Calculated properties

* BaAuCd₃ [I4mm, #107]: PET-OMat-S (machine-learned potential) mean atomic volume 28.0 Å³ per atom
* SrNi₃ZnAl [P2/m, #10]: MACE-MPA-0 (machine-learned potential) mean atomic volume 16.1 Å³ per atom
* Au₃Ni [P6₃/mmc, #194]: vdW-DF3-opt1 mean atomic volume 15.7 Å³ per atom
* CaAg₂In [Fm-3m, #225]: PET-MAD-S 1.6 (machine-learned potential) mean atomic volume 21.5 Å³ per atom
* CdIn4P4Se [R3m]: r2SCAN+D3(BJ)-ATM mean atomic volume 26.0 Å³ per atom
* NiAs-type BaO [P63/mmc], +2% biaxial strain in the (10-10) plane: rigid-ion Morse (force field) mean atomic volume 21.3 Å³ per atom
* Sr₂CaO₃ [P-3m1, #164]: PET-OMat-S (machine-learned potential) mean atomic volume 16.4 Å³ per atom
* ZrTiMo [P3m1]: DFT-HSE06 mean atomic volume 18.0 Å³ per atom
* AgInGa₄S₄Se₄ [P-42m, #111]: DFT-PBEsol mean atomic volume 23.4 Å³ per atom
* KNaTeBr6 [P312], -0.5% uniaxial strain along [11-20]: DFT-PBEsol mean atomic volume 36.0 Å³ per atom
* Zn₂Hg₄Se₅Te [P3m1, #156], ε_biax = +1% in the (10-10) plane: Stillinger-Weber (force field) mean atomic volume 27.3 Å³ per atom
* ordered InP₀.₇₅As₀.₂₅ [Amm2, #38]: optPBE-vdW mean atomic volume 27.6 Å³ per atom
* Rb₂SCl₄IBr [I4mm, #107]: MACE-MPA-0 (machine-learned potential) mean atomic volume 33.6 Å³ per atom
* Mg₂Cd₅STe₆ [R3m, #160]: DFT-HSE06 mean atomic volume 33.3 Å³ per atom
* Nb₃Mo₃CuAl [R3, #146]: MACE-MPA-0 (machine-learned potential) mean atomic volume 16.1 Å³ per atom
* Pt₃Pd [I4/mmm, #139], ε_biax = +3% in the (001) plane: r2SCAN+SOC mean atomic volume 15.4 Å³ per atom
* In₅AlAs₆ [P3m1, #156]: N12 mean atomic volume 27.1 Å³ per atom
* AgRh2Si [P4/mmm]: MACE-MPA-0 (machine-learned potential) mean atomic volume 14.5 Å³ per atom
* Sn₂PbSi₅ [P-42m, #111], -2.25% [001] uniaxial strain: DFT (LDA) mean atomic volume 24.3 Å³ per atom
* D022 TiAl₃: DFT-HSE06 mean atomic volume 15.7 Å³ per atom
* 33R-SiC, ε_biax = -0.5% in the (11-20) plane: PET-OMat-S (machine-learned potential) mean atomic volume 10.4 Å³ per atom [measured: unstrained SiC (P3m1): volume = 10.33 Å³/atom (diffraction)]
* Pb₃MgSnTe₅ [R3m, #160]: DFT-PBEsol mean atomic volume 31.4 Å³ per atom
* V6RhGa [Pm-3]: vdW-DF3-opt1 mean atomic volume 13.2 Å³ per atom
* Sn2SiGe2 [Imm2]: r2SCAN+rVV10 mean atomic volume 26.5 Å³ per atom